DFT results

Compound, Space group, Case, Functional, Remark, Result, expt.
trigonal AlBN2, "P3m1, no. 156", "Pb substitutional on Al, 1 in 9", vdW-DF-C09, -, net spin magnetization integrated over the cell 1 μ_B; largest single-site spin moment (m_max) 0.321 μ_B, -
rhombohedral antimony triiodide, -, "free-standing 2D crystal, 1 layer", HSE06@PBE, -, ionization potential (IP) 6.50 eV, -
rocksalt titanium nitride, -, "(001)-oriented surface, 10.4 Å film", rev-vdW-DF2, -, workfunction 3.13 eV, TiN (Fm-3m): work function = 3.74 eV (approximate value)
HfZrC2, Pmmn, "(010) surface, 9.3 Å film", PBE, -, DOS near EF (about ±0.2 eV) 0.147 states/eV per atom, -
tetragonal CeHfN2, "P4/mmm, no. 123", "(110)-oriented surface, 4.8 Å film", PBEsol, -, surface energy γ 1.10 J/m2, -
hexagonal close-packed palladium, -, "neutral N at an interstitial site, 36-atom cell, from the pure elements", TPSS, doubtful: it includes the strain energy of another functional's geometry, E_form 1.54 eV, -
diaspore-type HGaO2, -, "(010)-oriented surface, 7.4 Å film", LDA, -, computed Eg (direct) 2.475 eV, "HGaO2 (α, Pnma): optical gap = 5.27 eV (direct allowed transition, sol-gel dip-coated film on quartz, UV-VIS absorption)"
Cu3Sn, P63/mmc, "neutral Cu-on-Sn antisite, 24-atom cell", BLYP, -, DOS near EF (about ±0.4 eV) 0.284 states/eV per atom, -
IrCoSi2, P21, "(001) surface, 4.6 Å film", r2SCAN+rVV10, doubtful: it includes the strain energy of another functional's geometry, surface energy γ 1.89 J/m2, -
cubic SrSn3, "Pm-3m, no. 221", -, PBEsol, doubtful: it includes the strain energy of another functional's geometry, formation enthalpy -0.45 eV/atom, -
TaWSe2Te2, P3m1, "I substituting for Te (next to 3 W), 25% I", revTPSS, -, DOS near EF (about ±0.4 eV) 0.632 states/eV per atom, -
trigonal YScInN3, "P3m1, no. 156", -, PBEsol, -, computed energy gap 1.12 eV, -
tetragonal CaMnSi, "P4/nmm, no. 129", "neutral Si antisite on the Mn site, 24-atom cell, from the pure elements", PBEsol, -, E_form 0.03 eV, -
Hg2ZnSeTe2, Imm2, "(100) surface, 4.4 Å film", LDA, -, surface energy γ 0.33 J/m2, -
rhombohedral K2SeBr3Cl3, "R-3m, no. 166", -, r2SCAN+D3(BJ), -, cell length a 7.165 Å; unit-cell parameter c 34.89 Å; crystallographic density Dx 3.232 g/cc; average nearest-neighbor distance 2.681 Å; average bond length from K to its 9 closest atoms 3.520 Å, -
monoclinic BiSbSeTe2, "P2_1/m, no. 11", "free-standing 2D crystal, 2 layers", r2SCAN+D3(BJ), -, average nearest-neighbor distance 2.964 Å; distance between the outermost atomic planes 17.41 Å; mean interlayer d-spacing 10.26 Å, -
orthorhombic HfZrN, "Cmmm, no. 65", "(010)-oriented surface, 11.5 Å film", PBE, -, average nearest-neighbor distance 2.227 Å; extent of the slab's atomic coordinates along the surface normal 10.50 Å; shortest interatomic distance 2.189 Å, -
hexagonal ZrTi5O6, "P-6, no. 174", -, PBEsol, -, DOS near EF (about ±0.4 eV) 0.203 states/eV per atom, -
Ag2Cr3Se4S2Te, P3, -, MACE-MPA-0 (machine-learned potential), doubtful: the cell and its end members may not have kept one structure, enthalpy of mixing ΔH_mix from the P-62m end members Ag2Cr3S6Te and Ag2Cr3Se6Te 1.318 meV per atom, -
orthorhombic HfPdSi, "Pnma, no. 62", "(001)-oriented surface, 7.5 Å film", PBEsol, -, workfunction 3.99 eV, -
hexagonal BaPtSb, "P-6m2, no. 187", -, PBEsol, -, DOS near EF (about ±0.4 eV) 0.640 states/eV per atom, -
rutile titanium dioxide, -, "(110)-oriented surface, 6.5 Å film", PBEsol, -, ionization potential (IP) 7.53 eV, ionisation energy = 8.2 eV ((110) face)
monoclinic InB5As6, "Pm, no. 6", -, PBEsol, -, volume per atom 15.7 Å³ per atom, -
Y2Sc4AlInN8, P-1, -, MACE-MPA-0 (machine-learned potential), -, formation enthalpy -1.43 eV/atom, -
chalcopyrite copper gallium diselenide, -, -, PBEsol, -, cell length a 5.569 Å; unit-cell parameter c 11.07 Å; crystallographic density Dx 5.631 g/cc; average nearest-neighbor distance 2.394 Å; shortest interatomic distance 2.381 Å, "a = 5.618, c = 11.01 Å (chalcopyrite, 298 K), density = 5.56 g/cm³ (chalcopyrite)"
CdMnTe2, P3m1, -, HSE06, not the ground state, largest single-site spin moment (m_max) 4.489 μ_B, -
rhombohedral cadmium hafnate, "R3c, no. 161", -, PBEsol, doubtful, average nearest-neighbor distance 2.082 Å; unit-cell parameter c 14.33 Å, -
TiCl4, P2/c, -, PET-OMat-S+D3(BJ) (machine-learned potential), -, bulk modulus B0 13 GPa, -
spinel Y2CdSe4, -, -, PBE, -, orientationally averaged effective hole mass (harmonic average) 0.346 mₑ, -
β-gallium(II) sulfide, -, "free-standing 2D crystal, 2 layers", HSE06@PBE, -, CBM depth below vacuum 3.67 eV, -
Al2GaAs3, Cc, -, HSE06@PBE, -, computed maximum bandgap in the neighbourhood of the Fermi energy 2.082 eV; computed E_LUMO − E_HOMO 2.082 eV, -
monoclinic TiNbMoSi6, "P2, no. 3", "neutral Nb antisite on the Ti site, 36-atom cell, from the pure elements", PET-OMat-S (machine-learned potential), -, E_form 0.13 eV, -